Calculated properties

triclinic Sb2S7 (space group P-1), -2% biaxial strain parallel to (001) by rev-vdW-DF2 -> mean atomic volume 25.1 Å³/atom
triclinic PdCo3Fe (space group P-1), P-1 site ordering, fraction of unlike pairs = 75% by DFT-PBEsol -> N(E) within ~0.4 eV of EF 1.038 states/eV per atom, spin polarization P close to the Fermi level -58.24 %, largest atomic spin magnetic moment 2.696 μ_B, E − E(Cm ordering) -12.47 meV/atom
orthorhombic ZnCu2GeTe4 (space group Aem2) by DFT-PBEsol -> mean atomic volume 26.7 Å³/atom
Ti3Co4Rh (space group R-3m) by PET-OMat-S (machine-learned potential) -> enthalpy of formation -0.39 eV atom⁻¹
tetragonal SnCoCu2Se4 (space group I-42m) by PET-OMat-S (machine-learned potential) -> mean atomic volume 23.2 Å³/atom; vs measured: volume 22.72 Å³/atom (diffraction)
trigonal ZnSr2O3 (space group P-3m1) by sX-LDA -> calculated energy band gap 4.30 eV
cubic HgSrBaGe (space group F-43m), lattice parameters set to BaSrHgSn values by DFT-PBEsol -> isotropic aggregate VP 2.715 km s⁻¹, S-wave velocity of the polycrystalline material 1.631 km s⁻¹, ΘD (elastic) 166.3 K
orthorhombic TaScO4 (space group Pnc2) by DD-r²SCANH -> calculated energy band gap 5.80 eV